First-principles data

formula & symmetry & system & theory & remark & result & measured \\
\hline
CoMo3 & R-3m & - & r2SCAN & not the ground state; doubtful: it includes the strain energy of another functional's geometry & formation enthalpy 0.20 eV per atom & - \\
ScAg₂ & I4/mmm, #139 & +1% uniaxial deformation along [110] & PBE & - & average transverse strain -0.179 % & - \\
Ti₂Nb₂Co₅Ni & P4/mmm, #123 & -0.75% uniaxial deformation along [110] & PBE & - & mean density of states in a window of roughly ±0.2 eV centred on EF 1.076 states/eV per atom; spin polarization near the Fermi level 12.98 %; largest local magnetic moment (spin contribution) 1.143 μ_B; energy difference ΔE with respect to the unstrained lattice 0.466 meV atom⁻¹; σ_uniaxial (tensile > 0) -1.450 GPa & - \\
alpha-cristobalite SiO2 & P41212 & +2.25% shear strain between [110] and [001] & PBEsol & - & energy difference ΔE with respect to the unstrained lattice 1.637 meV atom⁻¹; stress in shear 1.588 GPa & - \\
CuFeSeTe & Pmm2 & - & rev-vdW-DF2 & - & net spin moment 0.73 Bohr magnetons per atom & - \\
α-GeTe & - & ε_biax = -1.5% in the (0001) plane & revPBE & without LO-TO splitting & highest-frequency Γ mode without LO–TO splitting 168 cm⁻¹ & unstrained GeTe (rhombohedral, R3m): highest zone-centre phonon = 122 cm⁻¹ (A1 mode, Raman) \\
RhCu & P-6m2 & - & PBE & - & net spin moment 0.27 Bohr magnetons per atom & - \\
Hf₃Zr₂N₅ & C2/m, #12 & - & SevenNet-0 (machine-learned potential) & - & shear modulus (VRH average) 97.24 GPa; polycrystalline Young's modulus (Hill) 260.5 GPa; Poisson's ratio (Voigt–Reuss–Hill average) 0.340; longitudinal wave speed cL in a polycrystal 6.042 km/s; transverse sound velocity vt of the polycrystalline aggregate 2.979 km/s; Debye temperature ΘD from the average sound velocity 435.6 K & - \\
Cu₂CdPbTe₄ & I4̄2m, #121 & - & PET-OMat-S (machine-learned potential) & - & elastic constant C44 17.42 GPa; Poisson's ratio (Voigt–Reuss–Hill average) 0.356; longitudinal wave speed cL in a polycrystal 3.087 km/s; transverse sound velocity vt of the polycrystalline aggregate 1.460 km/s; Debye temperature ΘD from the average sound velocity 154.3 K & - \\
In₂B₃N₅ & Fmm2, #42 & - & HSE06@PBE & - & computed minimum direct energy gap 3.699 eV & - \\
Cd₄ZnTe₅ & R3m, #160 & - & PBEsol & - & formation enthalpy -0.37 eV per atom & - \\
MgCd₂ZnO₄ & P3m1, #156 & ε_biax = -1.5% in the (0001) plane & PBEsol & - & energy difference ΔE with respect to the unstrained lattice 2.928 meV atom⁻¹; mean in-plane stress (negative in compression) -2.101 GPa & - \\
SnSi7C8 & P3m1 & - & PBEsol & without LO-TO splitting & highest-frequency Γ mode without LO–TO splitting 940 cm⁻¹ & - \\
GeSi4C5 & R3m & - & r2SCAN & - & mean density of states in a window of roughly ±0.2 eV centred on EF 0.156 states/eV per atom & - \\
AsAlNSb & P3m1, #156 & - & PBEsol & - & computed E_gap 0.00 eV & - \\
inverse Heusler Mn2CoAl & F-43m & - & r2SCAN & - & net spin moment 2.00 Bohr magnetons per atom & saturation moment per atom = 0.4875 μB (polycrystal, 5 K, SQUID) \\
Cd₃HgZn₂Se₆ & Cm, #8 & - & LAK & - & reciprocal of the direction-averaged inverse hole effective mass 0.299 m_e & - \\
Ga3AlP2As2 & Cm & -1.5% uniaxial strain along [001] & PBE & doubtful & static dielectric constant ε0 13.5 & - \\
Ga₃InO₆ & Cm, #8 & - & WC & - & average volume per atom 11.6 Å³ per atom & - \\
Ta₂O₅ & Cmmm, #65 & - & PBE & - & relative energy E_rel (reference: Pmm2 structure) -43.65 meV atom⁻¹ & - \\
FeB & Pnma, #62 & +2.4% uniaxial deformation along [010] & PBEsol & - & mean density of states in a window of roughly ±0.2 eV centred on EF 0.829 states/eV per atom; spin polarization near the Fermi level -79.38 %; largest local magnetic moment (spin contribution) 1.135 μ_B; energy difference ΔE with respect to the unstrained lattice 2.785 meV atom⁻¹; σ_uniaxial (tensile > 0) 4.214 GPa & unstrained FeB (Pnma): ordered moment = 1.1 μB (for Fe, 4 K, magnetisation) \\
BaSrZr2O6 & R3m & - & PBEsol & - & average volume per atom 14.4 Å³ per atom & - \\
SnGeSi₂O₈ & C2/m, #12 & - & PET-MAD-S 1.6 (machine-learned potential) & - & bulk elastic modulus 259 GPa & - \\
Cs2AgAuCl6 & Fm-3m & - & PBEsol & - & formation enthalpy -1.11 eV per atom & - \\
Mg₂TiGeO₆ & R3, #146 & 5 GPa & r2SCAN & - & unit cell dimension a 4.973 angstrom; c 13.60 angstrom; density 4.533 g/cm³; ⟨dNN⟩ 1.890 angstrom; shortest bond length from Ti to its first coordination sphere 1.880 angstrom; maximum first-shell bond length around titanium 2.056 angstrom & - \\
MgPb₂S₂Se & Imm2, #44 & ε_biax = +1% in the (100) plane & PBE & doubtful & reciprocal of the direction-averaged inverse hole effective mass 0.346 m_e & - \\
Mg₂CdPb & F4̄3m, #216 & - & PBE+D3(BJ) & - & mean density of states in a window of roughly ±0.2 eV centred on EF 0.400 states/eV per atom & - \\
SnGe2 & C2/m & +3% biaxial strain in the (001) plane & PBE+D3 & - & mean density of states in a window of roughly ±0.2 eV centred on EF 0.083 states/eV per atom; energy difference ΔE with respect to the unstrained lattice 14.05 meV atom⁻¹; mean in-plane stress (negative in compression) 2.529 GPa & - \\
V2Se5 & I4/mmm & at 2 GPa & PBEsol & - & average volume per atom 32.0 Å³ per atom & - \\
SnGe & I4̄m2, #119 & ε_biax = +1% in the (110) plane & r2SCAN & - & mean density of states in a window of roughly ±0.2 eV centred on EF 0.406 states/eV per atom; average electron speed at the Fermi level 12.86 10⁵ m/s; energy difference ΔE with respect to the unstrained lattice 1.851 meV atom⁻¹; mean in-plane stress (negative in compression) 1.215 GPa & - \\
Mg₄HfTiO₈ & C2/m, #12 & - & r2SCAN & - & unit cell dimension a 10.49 angstrom; b 5.991 angstrom; c 6.118 angstrom; density 4.779 g/cm³; ⟨dNN⟩ 1.987 angstrom; β angle of the conventional unit cell 125.3 degrees & - \\
Si₃Ge₃N₈ & R3, #146 & +4.5% uniaxial deformation along [0001] & MACE-MPA-0 (machine-learned potential) & - & average volume per atom 11.0 Å³ per atom & - \\